- tetragonal BaPbSn₂O₆ (P4/mmm, no. 123): r2SCAN density 8.118 g cm⁻³, average nearest-neighbor distance 2.218 Å, a-axis length 4.109 Å
- rhombohedral ScZnInO₄ (R3m, no. 160), (0001) biaxial strain, ε = -1%: PBE lattice strain Δd/d0 of the (0001) planes 0.784 %
- anatase-type SnO₂, (100) biaxial strain, ε∥ = -4.5%, ε⊥ = 0: PBEsol energy relative to the unstrained structure 72.83 meV atom⁻¹, mean in-plane stress σ∥ (positive = tensile) -20.43 GPa
- rhombohedral LiMn₁₁O₁₇ (R3m, no. 160): PBE+U computed gap between occupied and unoccupied bands at the sampled k-points (may overestimate the band gap, reported as 0 below 0.1 eV) 0.00 eV
- tetragonal Sr₂ZrSnO₆ (I4/m, no. 87), (001) biaxial strain, ε = -0.75%: PBEsol CBM effective mass 0.51 mₑ
- monoclinic Co₂Ni₂GeSi₃ (Pm, no. 6), under uniaxial strain of -2% in the [001] direction: PBE average DOS within approximately ±0.2 eV of the Fermi level 0.335 states/eV per atom
- trigonal YSc₃Al₂N₆ (P3m1, no. 156), P3m1 ordering, 25% unlike pairs: revTPSS computed band-gap energy 0.16 eV
- K2NiF4-type Sr₂MnO₄, under uniaxial strain of +2% in the [110] direction: r2SCAN magnetic moment per atom 0.00 μB/atom
- monoclinic Mo₂PtNiSi₄ (Pm, no. 6), lattice fixed to that of Ti₂PtNiSi₄: PBE average DOS within approximately ±0.2 eV of the Fermi level 0.776 states/eV per atom
- orthorhombic MgCd₂Zn₃O₆ (C222, no. 21), (010) biaxial strain, ε = -1%: PBE a-axis length 4.752 Å, lattice parameter b 14.56 Å, lattice constant c 4.747 Å, density 5.472 g cm⁻³, average nearest-neighbor distance 2.037 Å, shortest Zn–neighbor distance in the first coordination shell 2.012 Å
- 2H beta-GaSe, +1.12% [11̄00]/[0001] shear strain: PBE+D3(BJ) (remark: doubtful) ε∞ (isotropic average) 7.907, mean long-wavelength refractive index 2.812; vs observed: unstrained GaSe (hexagonal, P63/mmc): electronic permittivity = 7.44 (in the basal plane); unstrained GaSe (phase not stated): refractive index = 2.94 (at 589 nm)
- orthorhombic NaLiFe₂F₆ (Amm2, no. 38), uniaxially strained by +1% along [100], zero transverse strain: SevenNet-l3i5 (machine-learned potential) (remark: doubtful: it relaxed to a cell whose proportions differ from the given one's by over 8%) energy relative to the unstrained structure 0.328 meV atom⁻¹, uniaxial stress (+ tensile, − compressive) 0.862 GPa
- rock-salt VN (Fm3̄m, no. 225): HSEsol computed band-gap energy 0.00 eV; vs observed: band gap = 0 eV (NaCl type, a metal, no gap)
- γ-TeO2 (P212121), +0.8% uniaxial strain along [100]: PET-OMAD-S+D3(BJ) (machine-learned potential) (remark: doubtful: it relaxed to a cell whose proportions differ from the given one's by over 8%) average volume per atom 13.8 A^3/atom; vs observed: unstrained TeO2 (P212121): volume = 15.23 Å³/atom (diffraction)
- cubic SrTiO₃ (Pm3̄m, no. 221), uniaxially strained by -4.5% along [111], zero transverse strain: LDA ε(0) 158.0; vs observed: unstrained SrTiO3 (Pm-3m): static permittivity = 310 (300 K, at 10-1000 GHz)
- tetragonal ordered NaCl₀.₇₅Br₀.₂₅ (I4/mmm, no. 139): PBE ε(0) 7.0
- monoclinic Mo₃ReS₆Se₂ (Cm, no. 8), (100) biaxial strain, ε = -0.75%: GFN1-xTB (tight binding) average DOS within approximately ±0.4 eV of the Fermi level 0.240 states/eV per atom
- V2NbN3 (P-6), +1.5% biaxial strain in the (0001) plane: r2SCAN computed band-gap energy 0.00 eV
- In2GaAl2Sb5 (R3m): PBE+D3 (remark: without LO-TO splitting) maximum zone-center phonon frequency (no LO-TO splitting) 319 cm⁻¹
- orthorhombic Pb₂OFCl (Cmme, no. 67): r2SCAN0 computed band-gap energy 4.64 eV
- tetragonal Cu₂InAlSe₄ (I4̄, no. 82), under uniaxial strain of +1.5% in the [100] direction: PBEsol energy relative to the unstrained structure 0.684 meV atom⁻¹, uniaxial stress (+ tensile, − compressive) 0.678 GPa
- Al3PAs2 (I-4m2): PBEsol lowest Γ-point phonon frequency excluding acoustic modes (imaginary reported as negative) 88.48 cm⁻¹, ε∞ (isotropic average) 9.149, mean long-wavelength refractive index 3.025
- tetragonal NbCo₂Al (P4/mmm, no. 123): WC (remark: doubtful: it includes the strain energy of another functional's geometry) ΔEf -0.37 eV per atom
- rhombohedral CoPd (R3̄m, no. 166), under uniaxial strain of +1.5% in the [0001] direction: revTPSS average DOS within approximately ±0.2 eV of the Fermi level 1.133 states/eV per atom, avg. Fermi velocity vF 3.549 10⁵ m/s, spin polarization around the Fermi energy -73.28 %, max. atomic spin moment ms 1.966 μB; vs observed: unstrained Co0.5Pd0.5 (alloy, Fm-3m): ordered moment = 1.97 μB (for Co, magnetic diffuse neutron scattering)